First-principles data

PdGeS$_{2}$Te in No. 12 by rev-vdW-DF2 → mean atomic volume 24.1 Å^3/atom
Pt$_{3}$FeNi$_{4}$ in No. 25 by MACE-MPA-0 (machine-learned potential) → mean atomic volume 13.1 Å^3/atom
sulfur (S) in No. 63 by PET-MAD-S 1.6+D3(BJ) (machine-learned potential) → mean atomic volume 24.0 Å^3/atom [expt.: S (Fddd): volume = 25.76 Å³/atom (298 K, diffraction)]
PdAuCu3 in C2/c by MACE-MPA-0 (machine-learned potential) → mean atomic volume 14.0 Å^3/atom
neodymium cuprate (Nd$_{2}$CuO$_{4}$) in No. 139, P = 4.5 GPa by PET-OMat-S (machine-learned potential) → mean atomic volume 13.5 Å^3/atom [expt.: Nd2CuO4 (I4/mmm) at ambient pressure: volume = 13.57 Å³/atom (293 K, diffraction)]
PbB$_{2}$F$_{8}$ in No. 164 by rev-vdW-DF2 → mean atomic volume 13.2 Å^3/atom
alpha-CF4 in C2/c, at 3 GPa by PET-OMat-S+D3(BJ) (machine-learned potential) → mean atomic volume 11.1 Å^3/atom [expt.: CF4 (C2/c) at ambient pressure: volume = 13.32 Å³/atom (diffraction)]
indium antimonide (InSb) in No. 166 by PET-MAD-S 1.6 (machine-learned potential) → mean atomic volume 28.1 Å^3/atom [expt.: InSb (F-43m): volume = 34.12 Å³/atom (diffraction)]